First-principles data

GaAlSb2 [P3m1], -1.5% biaxial strain in the (11-20) plane by DFT (LDA) (remark: without LO-TO splitting) → maximum zone-center phonon frequency (no LO-TO splitting) 334 cm^-1
LiCu3In2 [P63/mmc] by MACE-MPA-0 (machine-learned potential) (remark: without LO-TO splitting) → maximum zone-center phonon frequency (no LO-TO splitting) 264 cm^-1
TiGe [F-43m], on the lattice of SnGe by PET-OMAD-S (machine-learned potential) (remark: without LO-TO splitting) → maximum zone-center phonon frequency (no LO-TO splitting) 182 cm^-1
Ba3Sc2O6 [I4/mmm, #139] by DFT-PBEsol (remark: without LO-TO splitting) → maximum zone-center phonon frequency (no LO-TO splitting) 630 cm^-1
Co5Pd3 [C2/m, #12] by MEAM (force field) (remark: without LO-TO splitting) → maximum zone-center phonon frequency (no LO-TO splitting) 339 cm^-1
Mg2Hg3S5 [Imm2, #44] by SevenNet-l3i5 (machine-learned potential) (remark: without LO-TO splitting) → maximum zone-center phonon frequency (no LO-TO splitting) 329 cm^-1
CsCl-type NiTi by EAM (force field) (remark: without LO-TO splitting) → maximum zone-center phonon frequency (no LO-TO splitting) 267 cm^-1
scandium tantalate [P-4m2, #115] by DFT (LDA) (remark: without LO-TO splitting) → maximum zone-center phonon frequency (no LO-TO splitting) 697 cm^-1
Mn2TiSnO6 [R3, #146] by rigid-ion Morse (force field) (remark: without LO-TO splitting) → maximum zone-center phonon frequency (no LO-TO splitting) 817 cm^-1
anti-La2O3-type Mg3Sb2 by optB86b-vdW (remark: without LO-TO splitting) → maximum zone-center phonon frequency (no LO-TO splitting) 246 cm^-1
In4GeO8 [C2/m] by MACE-MPA-0 (machine-learned potential) (remark: without LO-TO splitting) → maximum zone-center phonon frequency (no LO-TO splitting) 671 cm^-1
SiGe [P-3m1] by PET-OMat-S (machine-learned potential) (remark: without LO-TO splitting) → maximum zone-center phonon frequency (no LO-TO splitting) 459 cm^-1; vs measured: Si0.5Ge0.5 (diamond-type random alloy, Fd-3m): highest zone-centre phonon = 490 cm⁻¹ (film, 300 K, Raman scattering)
titanium arsenide [Fm-3m, #225], -4.5% biaxial strain in the (001) plane by DFT-PBE (remark: without LO-TO splitting) → maximum zone-center phonon frequency (no LO-TO splitting) 342 cm^-1
Mg2SnGeO6 [R3] by rigid-ion Morse (force field) (remark: without LO-TO splitting) → maximum zone-center phonon frequency (no LO-TO splitting) 810 cm^-1
hexagonal Na3P [P63/mmc] by PW91 (remark: without LO-TO splitting) → maximum zone-center phonon frequency (no LO-TO splitting) 214 cm^-1
rutile WO2 [P42/mnm] by DFT-r2SCAN (remark: without LO-TO splitting) → maximum zone-center phonon frequency (no LO-TO splitting) 722 cm^-1
wurtzite CdSe [P63mc], -1.6% biaxial strain in the (0001) plane by PW91 (remark: without LO-TO splitting) → maximum zone-center phonon frequency (no LO-TO splitting) 185 cm^-1
1T-hafnium diselenide [P-3m1, #164], +1.6% biaxial strain in the (0001) plane by optB88-vdW (remark: without LO-TO splitting) → maximum zone-center phonon frequency (no LO-TO splitting) 211 cm^-1
Fe2Co2MnNi [P4/mmm] by MACE-MPA-0 (machine-learned potential) (remark: without LO-TO splitting) → maximum zone-center phonon frequency (no LO-TO splitting) 241 cm^-1
Ga2TeSe, sheet, -1% uniaxial strain along a shortest lattice vector by DFT-PBE (remark: without LO-TO splitting) → maximum zone-center phonon frequency (no LO-TO splitting) 280 cm^-1
gamma-copper(I) bromide [F-43m, #216], +2% biaxial strain in the (001) plane by PET-OMAD-S (machine-learned potential) (remark: without LO-TO splitting) → maximum zone-center phonon frequency (no LO-TO splitting) 143 cm^-1; vs measured: unstrained CuBr (F-43m): highest zone-centre phonon = 135 cm⁻¹ (77 K, inelastic neutron scattering)
Al6P5As [P3m1, #156] by DFT-PBEsol (remark: without LO-TO splitting) → maximum zone-center phonon frequency (no LO-TO splitting) 472 cm^-1
ZrNb2IrSi4 [Pm, #6] by PET-OMat-S (machine-learned potential) (remark: without LO-TO splitting) → maximum zone-center phonon frequency (no LO-TO splitting) 449 cm^-1
In2AsP [P-4m2], -1% uniaxial strain along [001] by GFN1-xTB (tight binding) (remark: without LO-TO splitting) → maximum zone-center phonon frequency (no LO-TO splitting) 329 cm^-1
Ag2Sc2TeSe3 [Fmm2, #42] by DFT-PBEsol (remark: without LO-TO splitting) → maximum zone-center phonon frequency (no LO-TO splitting) 273 cm^-1
AuSbTe2 [P3m1] by PET-OMat-S (machine-learned potential) (remark: without LO-TO splitting) → maximum zone-center phonon frequency (no LO-TO splitting) 131 cm^-1
alpha-gallium oxide [R-3c, #167], +2% biaxial strain in the (0001) plane, other dimensions held by PET-OMat-S (machine-learned potential) (remark: without LO-TO splitting) → maximum zone-center phonon frequency (no LO-TO splitting) 603 cm^-1; vs measured: Ga2O3 (corundum, R-3c): highest zone-centre phonon = 686.7 cm⁻¹ (film, Raman scattering)
MnS [P63/mmc] by SevenNet-0 (machine-learned potential) (remark: not the ground state; without LO-TO splitting) → maximum zone-center phonon frequency (no LO-TO splitting) 227 cm^-1; vs measured: MnS (rock salt, Fm-3m): highest zone-centre phonon = 185 cm⁻¹ (infrared reflectance)
InGaPSb [Pmm2], -2.4% biaxial strain in the (001) plane by DFT-PBE (remark: without LO-TO splitting) → maximum zone-center phonon frequency (no LO-TO splitting) 300 cm^-1
Ga2AlNP2 [Imm2, #44], at 5 GPa by SevenNet-0 (machine-learned potential) (remark: without LO-TO splitting) → maximum zone-center phonon frequency (no LO-TO splitting) 489 cm^-1
WSTe [R3m, #160], at 2 GPa by PBE+D3(BJ) (remark: without LO-TO splitting) → maximum zone-center phonon frequency (no LO-TO splitting) 398 cm^-1
chalcopyrite cadmium silicon arsenide, +3% biaxial strain in the (001) plane by PET-OMat-S+D3(BJ) (machine-learned potential) (remark: without LO-TO splitting) → maximum zone-center phonon frequency (no LO-TO splitting) 381 cm^-1